Calculated properties

Ge9Si in R3m, -1.2% biaxial strain in the (0001) plane
functional: DFT (LDA)
lattice constant a: 3.913 Å
lattice constant c: 48.67 Å
density: 5.261 g/cm³
mean distance to the nearest neighbour: 2.401 Å
shortest distance from Ge to its first shell of neighbours: 2.381 Å
longest distance from Ge to its first shell of neighbours: 2.436 Å

SrDyMn2O5 in P4/nmm
functional: PBE+U
lattice constant a: 5.556 Å
lattice constant c: 7.684 Å

ordered Cd0.5Zn0.5 in P-6m2
functional: DFT-r2SCAN
calculated band gap: 0.00 eV

MgFeO3 in R-3
functional: DFT-PBEsol
volume: 9.5 Å³ per atom

InB4N5 in R3m
functional: PET-MAD-S 1.6 (machine-learned potential)
elastic constant C11: 638.3 GPa
elastic constant C12: 128.4 GPa
elastic constant C13: 112.7 GPa
elastic constant C33: 502.5 GPa
elastic constant C44: -10.61 GPa

Y3ScO6 in R3, under biaxial strain of +0.5% in the (10-10) plane
functional: DFT-PBEsol
lattice constant a: 5.636 Å
lattice constant c: 14.76 Å
density: 4.981 g/cm³
mean distance to the nearest neighbour: 2.160 Å
shortest distance from O to its first shell of neighbours: 2.094 Å
longest distance from O to its first shell of neighbours: 2.346 Å

As2Se5 in Fdd2
functional: PET-OMAD-S (machine-learned potential)
shear modulus (Hill average): 6.08 GPa
Young's modulus (Hill average): 13.63 GPa
Poisson's ratio (Hill average): 0.120
longitudinal speed of sound in a polycrystal: 1.778 km/s
transverse speed of sound in a polycrystal: 1.168 km/s
elastic Debye temperature: 124.0 K

Nb4Pt3P8 in P-4m2, in the unit cell of Nb4Ni3P8
functional: BLYP
density of states within about 0.4 eV of the Fermi level: 0.418 states/eV per atom

defect chalcopyrite HgGa2S4, under uniaxial strain of +2% in the [001] direction
functional: DFT-PBEsol
lowest optical phonon at the zone centre (negative if imaginary): 59.82 cm⁻¹
mean electronic relative permittivity: 6.895
long-wavelength refractive index (mean over directions): 2.626
experiment: unstrained HgGa2S4 (I-4): refractive index = 2.337 (at 10400 nm, along c, 298 K)

La4TeS3O4 in Cm, -0.5% biaxial strain in the (100) plane
functional: HSE06@PBE
calculated band gap: 1.63 eV

AlTaO4 in Cmmm
functional: DFT (LDA)
volume: 10.1 Å³ per atom
experiment: AlTaO4 (C2/m): volume = 11.73 Å³/atom (diffraction)

Rb2MnSe2 in Ibam, +5.4% [010]/[100] shear strain
functional: DFT-PBE
mean distance to the nearest neighbour: 2.949 Å
shortest distance from Rb to its first shell of neighbours: 3.485 Å
longest distance from Rb to its first shell of neighbours: 4.158 Å

Sr2BiTaO6 in P4/mmm
functional: DFT-r2SCAN
formation energy: -2.54 eV per atom

LaScO3 in P3m1
functional: DFT-PBEsol
hole mass (harmonic mean over directions): 1.983 m_e

GeSb2Se4, 2D slab
functional: PBE+D2
remark: doubtful
ionization energy: 5.60 eV

Fe2CoPd3Ni2 in Pmmm, +3% biaxial strain in the (100) plane, other dimensions held
functional: DFT (LDA)
density of states within about 0.2 eV of the Fermi level: 0.727 states/eV per atom
spin polarisation near the Fermi level: -57.93 %
largest spin moment on one atom: 2.925 μB
energy relative to the unstrained cell: 30.86 meV/atom
mean in-plane stress, positive in tension: 12.80 GPa

Mn3Pt5SnSb in R-3m
functional: DFT-PBE
lattice constant a: 4.523 Å
lattice constant c: 56.52 Å

ilmenite CdTiO3 in R-3
functional: PW91
calculated smallest direct gap: 3.156 eV
experiment: CdTiO3 (R-3): band gap = 4.03 eV (film, 174.85 nm, UV-Vis transmission)

zinc-blende HgSe in F-43m
functional: PBEsol+D3(BJ)-ATM
remark: without LO-TO splitting
highest zone-center phonon: 133 cm⁻¹
experiment: highest zone-centre phonon = 132 cm⁻¹ (far-infrared reflectivity)

NiCu3 in R-3m, under biaxial strain of -1% in the (0001) plane
functional: CHGNet 0.3.0 (machine-learned potential)
energy relative to the unstrained cell: 1.934 meV/atom
mean in-plane stress, positive in tension: -2.696 GPa

tetragonal SnTiO3 in P4mm
functional: DFT-PBEsol
elastic Debye temperature: 373.4 K

Zn3SSe2 in I-4m2, under uniaxial strain of -3% in the [001] direction
functional: PBE0@PBE
calculated smallest direct gap: 3.301 eV

ordered GaTe0.5Se0.5 in R3m, under biaxial strain of -1.5% in the (0001) plane
functional: PBE+D3(BJ)
lowest optical phonon at the zone centre (negative if imaginary): 50.03 cm⁻¹

Ba2SrTi3O9 in Cmmm, +2% biaxial strain in the (001) plane
functional: vdW-DF-C09
electron effective mass: 0.58 electron masses

RuCuAl in F-43m, under biaxial strain of -1.5% in the (111) plane
functional: vdW-DF2
lowest optical phonon at the zone centre (negative if imaginary): 178.2 cm⁻¹

Ti6SeS5 in P-6m2, +1.5% biaxial strain in the (0001) plane
functional: DFT-PBEsol
strain normal to the (0001) plane: -0.996 %

CsLaTi2Se6 in P-6m2
functional: DFT-PBEsol
formation energy: -1.26 eV per atom

HfCrN2 in P-3m1, in the unit cell of HfMoN2
functional: DFT (LDA)
density of states within about 0.2 eV of the Fermi level: 0.715 states/eV per atom
mean Fermi velocity: 2.559 10⁵ m/s
spin polarisation near the Fermi level: 17.23 %
largest spin moment on one atom: 1.381 μB

ordered Mg0.2Zn0.8O in R3m
functional: DFT-HSE06
calculated smallest direct gap: 2.708 eV
experiment: Mg0.2Zn0.8O (alloy, Fm-3m): smallest direct gap = 4.73 eV (film, abstract says band gap)

ZrNCl, sheet
functional: HSE06@PBE
calculated band gap: 3.15 eV

Ti3B2Si in P6_3/mmc
functional: DFT-PBEsol
density of states within about 0.4 eV of the Fermi level: 0.565 states/eV per atom

ordered Ga0.5Al0.5NO4 in C2, +1.6% equibiaxial strain in (001), other strain components zero
functional: DFT-PBE
energy relative to the unstrained cell: 1.087 meV/atom
mean in-plane stress, positive in tension: 1.540 GPa